Simulation summary

According to DFT-PBEsol, Cu$_4$Al (P2$_1$3, #198) (+2% (001) biaxial strain) has a calculated electronic band gap of 0.0 eV.
According to DFT-PBEsol, CdPb3SSe3 (Amm2) (Amm2 order) (remark: doubtful: the gap is so narrow that the bands may be crossed or inverted) has a calculated electronic band gap of 0.0 eV.
According to SOGGA11-X, CdInGaGeN4 (I-4) has a calculated electronic band gap of 3.6 eV.
According to PBE0, Ga$_2$S$_3$ (I4$_1$md, #109) has a calculated electronic band gap of 4.4 eV. Experiment gives Ga2S3 (α) an optical gap of 3.42 eV (77 K).
According to DFT-PBEsol, In$_3$LaAs$_2$ (P-3m1, #164) (at the lattice parameters of Li$_3$LaAs$_2$) has a calculated electronic band gap of 0.0 eV.
According to DFT-HSE06, Hf$_5$Al (P-62m, #189) has a calculated electronic band gap of 0.0 eV.
At the PBEsol+SOC level, Ni$_3$In (Pm-3m, #221) (applied [110]–[001] shear of +3.6%) shows a calculated electronic band gap of 0.0 eV. In the lab, unstrained Ni3In (P63/mmc) shows a band gap of 0 eV (a metal, no gap).
At the HSE12 level, Se (C222$_1$, #20) (uniaxially strained by -2% along [010]) shows a calculated electronic band gap of 1.9 eV. As measured, unstrained Se (P3121) has a band gap of 1.85 eV.
According to DFT-HSE06, BaZnO2 (P3121) (+1% uniaxial strain along [0001]) has a calculated electronic band gap of 3.9 eV.
At the MS1 level, Al6BAs7 (R3m) shows a calculated electronic band gap of 0.9 eV.
According to rVV10, C$_3$H$_9$ClPb (P2$_1$/m, #11) (at p = 4 GPa) has a calculated electronic band gap of 3.5 eV.
According to HSE06+D3, C$_7$H$_6$FN$_3$O$_4$S$_2$ (P1, #1) has a calculated electronic band gap of 4.6 eV.